Computed values

Task: estimate the PET-OMAD-S (machine-learned potential) result for GeSn2C3 [#12].
Answer: mean atomic volume 15.3 Å3/atom

Q: What does MACE-MPA-0 (machine-learned potential) give for Zr2Ti2CN3 [#166]?
A: The mean atomic volume is 11.1 Å3/atom.

Q: What does MACE-MPA-0 (machine-learned potential) give for fluorite-type niobium dihydride?
A: The mean atomic volume is 7.9 Å3/atom.
Experiment gives it a volume of 7.92 Å³/atom (diffraction).

Task: estimate the PET-OMat-S (machine-learned potential) result for TiWSi4 [#38].
Answer: mean atomic volume 14.2 Å3/atom

Task: estimate the PBE result for InCuSn2 [#187].
Answer: mean atomic volume 24.4 Å3/atom

Q: What does PET-MAD-S 1.6 (machine-learned potential) give for PtCu3 [#221]?
A: The mean atomic volume is 12.5 Å3/atom.

Q: What does MACE-MPA-0 (machine-learned potential) give for CoPtCu2 [Cmmm]?
A: The mean atomic volume is 12.9 Å3/atom.

Task: estimate the LDA result for Ba2NbTiO6 [#123] (+1% isotropic strain within the (110) plane).
Answer: mean atomic volume 13.0 Å3/atom

Task: estimate the PBE result for Cu2InGaO4 [#10].
Answer: mean atomic volume 13.0 Å3/atom

Q: What does WC give for Sc2InAlO6 [#146] (pressure: 2 GPa)?
A: The mean atomic volume is 11.0 Å3/atom.

Q: What does MACE-MPA-0+D3(BJ) (machine-learned potential) give for Hf2ZrSiO8 [#119]?
A: The mean atomic volume is 12.1 Å3/atom.

Q: What does PBEsol give for BaSrHf2O6 [P4/mmm]?
A: The mean atomic volume is 14.0 Å3/atom.

Task: estimate the PBEsol result for SiGeO4 [#65] (-0.75% isotropic strain within the (001) plane).
Answer: mean atomic volume 8.5 Å3/atom

Task: estimate the PET-OMat-S (machine-learned potential) result for rock-salt tin monotelluride [#225].
Answer: mean atomic volume 32.8 Å3/atom
As measured, SnTe (Fm-3m) has a volume of 31.11 Å³/atom (diffraction).

Q: What does PBEsol give for CoCu5Sn6 [P-3m1] (-2% uniaxial strain along [1-100])?
A: The mean atomic volume is 17.8 Å3/atom.

Q: What does PET-OMAD-S (machine-learned potential) give for Hg6ZnSeTe6 [R3m] (+1% uniaxial strain along [0001])?
A: The mean atomic volume is 33.0 Å3/atom.

Task: estimate the PBEsol result for SrZnSi2O6 [C2/c].
Answer: mean atomic volume 11.7 Å3/atom

Q: What does LDA give for Fe7W [#229]?
A: The mean atomic volume is 11.1 Å3/atom.

Q: What does PBE give for TaNbW2 [#216] (pressure: 3 GPa)?
A: The mean atomic volume is 16.7 Å3/atom.

Q: What does PBEsol give for tetragonal PbTiO3 [P4mm] (+1.5% biaxial strain in the (100) plane)?
A: The mean atomic volume is 12.9 Å3/atom.
In experiments on unstrained PbTiO3 (P4mm), the volume is 12.67 Å³/atom (158 K, diffraction).

Task: estimate the AM05 result for CdZnS2 [#160].
Answer: mean atomic volume 22.1 Å3/atom

Task: estimate the PBE result for body-centered cubic columbium.
Answer: mean atomic volume 18.1 Å3/atom
As measured, it has a volume of 17.98 Å³/atom (diffraction).

Q: What does PET-OMat-S (machine-learned potential) give for HfTiZr2O8 [I-42m] (+1.5% biaxial strain in the (110) plane)?
A: The mean atomic volume is 11.3 Å3/atom.

Task: estimate the PBEsol result for RuMoCN [P3m1].
Answer: mean atomic volume 9.8 Å3/atom